SrZrAs2O8 in C2/m by HSE06 hybrid DFT -> computed band gap 5.47 eV
Ni<sub>3</sub>Sn in I4/mmm, -3% (110) biaxial strain by HISS -> computed band gap 0.00 eV; vs observed: unstrained Ni3Sn (P63/mmc): band gap 0 eV (metallic, no gap)
Al<sub>2</sub>Au<sub>2</sub>CaSr in P-3m1, using the SrCaAu<sub>2</sub>Ga<sub>2</sub> cell parameters by HSE06 hybrid DFT -> computed band gap 0.00 eV
BaN<sub>6</sub> in Fddd by HSE06 hybrid DFT -> computed band gap 4.95 eV
Ge2SSeTe2 in P3m1, cell parameters taken from Sn2SSeTe2 by HSE06 hybrid DFT -> computed band gap 0.00 eV
CLiN in R3m by r2SCAN meta-GGA -> computed band gap 5.40 eV
D1a MoNi<sub>4</sub> by vdW-DF2 -> computed band gap 0.00 eV; vs observed: band gap 0 eV (metallic, no gap)
Cd<sub>2</sub>MgS<sub>2</sub>Te in Imm2 by SCAN0 -> computed band gap 2.57 eV
Zn3SeTe2 in P3m1 by LDA+U -> computed band gap 0.47 eV
Al<sub>3</sub>As<sub>2</sub>N in I-4m2, at p = 12 GPa by WC -> computed band gap 0.70 eV
Al<sub>7</sub>P<sub>5</sub>Sb<sub>2</sub> in R3m by HSE06 hybrid DFT -> computed band gap 0.77 eV
Mo<sub>2</sub>VZr<sub>2</sub> in R-3m, using the Ti<sub>2</sub>VMo<sub>2</sub> cell parameters by HISS -> computed band gap 0.00 eV